vdW-DF run on La2CoSiO6 (#123) finished: theoretical electronic band gap = 0.00 eV
GW (G₀W₀@PBE) run on CuBiSCl2 (Cmcm) finished: theoretical electronic band gap = 1.21 eV [measured: band gap = 1.44 eV (polycrystal, optical transmission)]
GLLB-SC run on W3MoSe8 (P63/mmc) finished: theoretical electronic band gap = 1.28 eV
HSE06@PBE run on LaSO (#64), (001)-plane biaxial strain: -0.75% finished: theoretical electronic band gap = 2.57 eV [measured: unstrained LaSO (Cmce): band gap = 2.56 eV (powder, diffuse reflectance)]
GGA-PBEsol run on TeMoO6 (#99), lattice fixed to that of WMoO6 (remark: doubtful) finished: theoretical electronic band gap = 0.32 eV
LDA run on Rb2AgSbCl6 (Fm-3m), +2.4% biaxial strain in the (111) plane finished: theoretical electronic band gap = 0.87 eV
PBE0@PBE run on Mg3Cd3SeTe5 (#156), (10-10)-plane biaxial strain: +3.6% finished: theoretical electronic band gap = 1.81 eV
GGA-PBEsol run on Ag-Cu-In compound AgCu6In5 (#156), P = 8 GPa finished: theoretical electronic band gap = 0.00 eV
GGA-PBEsol run on ordered Hf0.25Zr0.75O2 (#38) finished: theoretical electronic band gap = 4.08 eV
revTPSS run on PbFe2HfO6 (R32) finished: theoretical electronic band gap = 0.00 eV
GGA-PBEsol run on KNCO (R3m) finished: theoretical electronic band gap = 4.43 eV
GGA-PBE run on manganese gallium sulfide (MnGa2S4), freestanding sheet, strained +0.75% along both in-plane axes finished: theoretical electronic band gap = 0.00 eV
GW (G₀W₀@PBE) run on zinc tin oxide (ZnSnO2) (#99) finished: theoretical electronic band gap = 2.34 eV
GGA-PBEsol run on Co3Cu3Sn2 (Pmm2) finished: theoretical electronic band gap = 0.00 eV
PBE+D3 run on Bi3SbSeTe5 (Cm) (remark: doubtful: the gap is so narrow that the bands may be crossed or inverted) finished: theoretical electronic band gap = 0.11 eV
PBE0 run on copper silver chloride (CuAgCl2) (#115), P = 2 GPa finished: theoretical electronic band gap = 2.77 eV
HSE03 run on ordered ZrSe0.5Te1.5 (#156) finished: theoretical electronic band gap = 0.00 eV
r²SCAN run on RuTiCN (#186), lattice fixed to that of RuCrCN finished: theoretical electronic band gap = 0.00 eV
r²SCAN run on ScNbH2 (Pmmm), +2.4% uniaxial strain along [100], other dimensions held finished: theoretical electronic band gap = 0.00 eV
HSE06@PBE run on defect chalcopyrite ZnGa2Se4 (#82), (001)-plane biaxial strain: +2% finished: theoretical electronic band gap = 2.11 eV [measured: unstrained ZnGa2Se4 (defect chalcopyrite, I-4): band gap = 2.2 eV (298 K, approximate)]
HSE06@PBE run on Al2AsPO8 (#82), (001)-plane biaxial strain: +1.2% finished: theoretical electronic band gap = 6.64 eV
LAK run on ordered W0.25Mo0.75Se1.5Te0.5 (#156) finished: theoretical electronic band gap = 0.84 eV
GGA-PBE run on NbOBrI, freestanding sheet, strained +0.75% along both in-plane axes finished: theoretical electronic band gap = 1.03 eV
PBE+SOC run on ordered Cd0.5Zn0.5S (#156) finished: theoretical electronic band gap = 1.41 eV
HSEsol run on AlBN2 (#187) finished: theoretical electronic band gap = 4.26 eV
PBE0 run on Al3As2Sb (#119) finished: theoretical electronic band gap = 2.54 eV
TPSS run on NbW2Mo (P2/m), +1% biaxial strain in the (001) plane finished: theoretical electronic band gap = 0.00 eV
SCAN run on BaSrTi2O6 (Cm) finished: theoretical electronic band gap = 2.76 eV [measured: Ba0.5Sr0.5TiO3 (alloy, Pm-3m): optical gap = 3.2 eV (film, spin-coated at 8000 rpm on Si(100), annealed 850 C, reflectance Tauc plot)]
HSE06@PBE run on ordered WS0.75Se1.25 (#156), (0001)-plane biaxial strain: -1% finished: theoretical electronic band gap = 1.34 eV
PBE+D3(BJ) run on zirconium platinum sulfide (ZrPtS4) (#10), uniaxially strained by +3% along [010] finished: theoretical electronic band gap = 0.44 eV
AM05 run on chromium manganese arsenide (CrMnAs2) (#164) finished: theoretical electronic band gap = 0.00 eV
GGA-PBEsol run on paraelectric LiTaO3, P = 12 GPa finished: theoretical electronic band gap = 3.40 eV [measured: LiTaO3 (R3c) at ambient pressure: band gap = 4.7 eV]